1. α-Si3N4, [0001] axis strained uniaxially by -1%: GFN1-xTB (tight binding) (remark: doubtful) hole effective mass (harmonic mean over directions) 2.605 m₀
2. GeSi4C5 [P3m1]: PBEsol theoretical smallest valence-to-conduction band gap at the same k-point 2.891 eV
3. PtOS [P3m1]: vdW-DF theoretical smallest valence-to-conduction band gap at the same k-point 1.169 eV
4. Ge3Si5 [Cmm2]: MACE-MPA-0 (machine-learned potential) (remark: without LO-TO splitting) highest phonon wavenumber at q = 0 (without LO–TO splitting) 407 1/cm
5. Sn2GePb [Pmm2]: PET-OMAD-S (machine-learned potential) volume 33 Å^3/atom
6. CsCl-type ScRu: RPBE electronic density of states near the Fermi level (within about 0.2 eV) 0.994 states/eV per atom, ⟨vF⟩ 4.842 10⁵ m/s, G_Hill 51.25 GPa, VRH Young's modulus 136.2 GPa, elastic constant C11 225.9 GPa, elastic constant C12 85.19 GPa [experimental value: Young's modulus = 155 GPa (B2)]
7. NiBr2, two-dimensional (2D) nanosheet, in-plane uniaxial ε = +2%, ⊥ shortest lattice translation, other dimensions kept constant: PBEsol average nearest-neighbor distance 2.501 angstrom, distance between the outermost atomic planes 2.736 angstrom, shortest Ni nearest-neighbour distance 2.501 angstrom, d_max from Ni to its first coordination shell 2.521 angstrom
8. Pb4SnS4Se [R3m], -2.4% biaxial strain in the (11-20) plane, other dimensions held: SevenNet-l3i5 (machine-learned potential) E(ε) − E(0) 12.31 meV per atom, mean in-plane stress (negative in compression) -3.187 GPa
9. CdZnSnO4 [Imma], biaxially strained by +1.6% in the (010) plane: HSE06@PBE theoretical smallest valence-to-conduction band gap at the same k-point 1.967 eV
10. Pd2TeSe3 [Pc]: optB88-vdW electronic density of states near the Fermi level (within about 0.4 eV) 0.581 states/eV per atom
11. TaNbN2 [P-6m2]: PBE frequency of the lowest Γ-point optical mode (negative values denote imaginary frequencies) 175.6 1/cm
12. NbRu2Al [Fm-3m]: PBE electronic density of states near the Fermi level (within about 0.2 eV) 0.075 states/eV per atom
13. Ca2LaSiP [P4mm]: PBEsol+D3(BJ) volume 30 Å^3/atom
14. BiTe [F-43m]: PBE+D3(BJ) volume 45 Å^3/atom [experimental value: BiTe (P-3m1): volume = 33.89 Å³/atom (diffraction)]
15. Ba3MnV2O9 [P6_3/mmc]: PBE+U max. atomic spin moment ms 4.550 Bohr magnetons
16. Ce2ZnZrO6 [Fm-3m]: r²SCAN net spin moment 0.2 μB/atom